formula  space group  case  method  result  experiment
Lu  P63/mmc  -  DFT (PBEsol)  elastic tensor component C33 103 GPa; elastic tensor component C44 34.3 GPa; elastic tensor component C66 35.0 GPa  C33 83.35 GPa (hcp, single crystal, 77.2 K), C44 26.8 GPa (single crystal), C66 28.5 GPa (hcp, single crystal, 147.4 K)
CdSb  Pbca, #61  -  DFT (PBE)  formation energy from the elements -0.05 eV/atom  formation enthalpy -14.4 kJ/mol (298 K)
rock-salt NaF  Fm-3m, #225  -  r2SCAN, Reuss's bound at 300 K  compression modulus 48 GPa  bulk modulus 46.48 GPa (298 K, isothermal)
paraelectric SbSI  Pnma, #62  -  HSEsol  formation energy from the elements -0.35 eV/atom  SbSI (phase not stated): formation enthalpy -25.4 kcal/mol (vapour pressure measurement)
antifluorite Mg2Ge  Fm-3m, #225  -  DFT (PBEsol)  formation energy from the elements -0.28 eV/atom  formation enthalpy -115 kJ/mol (CaF2 type (C1), 298 K)
YCu2  Imma  -  r2SCAN+D4  formation energy from the elements -0.22 eV/atom  -
pyrite-type PtSb2  Pa-3, #205  -  AM05  cell parameter a 6.453 Å  a = 6.44 Å
KAg11V4O16  Pbca, #61  -  r2SCAN+D4  volume 14.1 A^3/atom  -
wurtzite GaN  P63mc  -  vdW-DF3-opt2  compression modulus 179 GPa  bulk modulus 210 GPa (hexagonal, Voigt average of measured single-crystal stiffnesses)
Cs3As  P63cm  -  DFT (r2SCAN)  volume 47.8 A^3/atom  volume 46.77 Å³/atom (293 K, diffraction)
Yb  Fm-3m, #225  -  vdW-DF-cx  longitudinal velocity of sound 2.79 km/s; shear wave velocity 1.11 km/s; Debye temp. 105 K  Yb (fcc, Fm-3m): longitudinal speed of sound 1.82 km/s; Yb (phase not stated): Debye temperature 118.1 K (calorimetric, low-temperature limit, from 0.4-4 K heat capacity, low-temperature calorimetry)
triclinic RuP4  -  -  hybrid DFT (HSE06)  theoretical E_g (direct) 2.18 eV  band gap 0.64 eV (h, triclinic, powder, 400 to 550 K, thermal gap, twice the resistivity activation energy, resistivity vs temperature)
TlBiS2  R-3m, #166  geometry optimized at the r²SCAN+rVV10 level  PBE0  theoretical band gap 1.40 eV  band gap 0.4 eV
Sc5Pb3  P63/mcm, #193  -  SCAN  volume 23.9 A^3/atom  volume 23.90 Å³/atom (diffraction)
WOF4  P-1, #2  -  r2SCAN, corrected for spin-orbit coupling  formation energy from the elements -2.76 eV/atom  WOF4 (C2/m): formation enthalpy -333.3 kcal/mol (298 K)
YAu3  Pmmn, #59  -  RPBE  cell parameter a 5.092 Å; length of lattice vector b 6.328 Å; unit-cell parameter c 5.186 Å  -